NaBaFe2F9 (P21/c): theory against experiment

### Volume
| source | value | notes |
|---|---|---|
| r²SCAN+U | 13.42 Å³/atom | calculated |
| measured | 13.41 Å³/atom | diffraction |
| measured | 13.61 Å³/atom | diffraction |